Formula  Space group  observed  Functional  Result
CaPd<sub>3</sub>N  Pm-3m, no. 221  -  r2SCAN meta-GGA  heat of formation -0.26 eV/atom
Nb3WSe8  P63/mmc  -  vdW-DF-cx  theoretical density 7.32 g/cm3; formation energy ΔE<sub>cp</sub> relative to the most competing phases 4 meV atom⁻¹; total density of states (TDOS) at E<sub>F</sub> 0.54 per eV per atom
Cu<sub>2</sub>InGa<sub>5</sub>As<sub>4</sub>S<sub>4</sub>  P-4m2, no. 115  -  HSE06 with spin-orbit coupling  ΔE<sub>g</sub> (smallest vertical gap minus band gap, HSE06 with SOC) 0.00 eV; HSE06 band gap reduction due to spin-orbit coupling 0.04 eV
Cs2AgYCl6  Fm-3m  -  r²SCAN+rVV10  energy separation to the next conduction band at the CBM 0.16 eV; minimum VB1–VB2 splitting over states near the VBM 0.00 eV; effective hole mass m<sub>h</sub>* along the direction of smallest mass 1.22 m_e; m<sub>h</sub>* along the heaviest direction 1.22 m_e; energy separation between the VBM and the opposite-spin valence band edge 0.00 eV; splitting between the top two valence bands at the VBM 0.00 eV
MgSi4C4O  P3m1  -  GGA-PBEsol  theoretical density 3.26 g/cm3; formation energy ΔE<sub>cp</sub> relative to the most competing phases 25 meV atom⁻¹
KCu<sub>6</sub>O<sub>8</sub>  C2/m, no. 12  -  r²SCAN+U+rVV10  magnetization M 0.00 μB/atom
Ca<sub>2</sub>Si<sub>5</sub>N<sub>8</sub>  P2<sub>1</sub>, no. 4  -  HSE06 hybrid DFT  heat of formation -1.26 eV/atom
palmierite-type strontium orthovanadate  -  band gap = 3.75 eV (powder, UV-vis diffuse reflectance)  DD-RSH-CAM with spin-orbit coupling  calculated E<sub>gap</sub> 7.15 eV
C14 CeOs<sub>2</sub>(10-12) surface  P6<sub>3</sub>/mmc, no. 194  -  r2SCAN meta-GGA  surface energy per unit area 1.93 J m-2
LuV6S8  P2/c  -  r2SCAN meta-GGA  heat of formation -1.45 eV/atom
Ba<sub>32</sub>Ti<sub>7</sub>SiN<sub>32</sub>  P1, no. 1  -  r²SCANh  heat of formation -1.00 eV/atom
ScInHfSe4  P21/m  -  r²SCAN+rVV10  V/N 25.6 Å^3/atom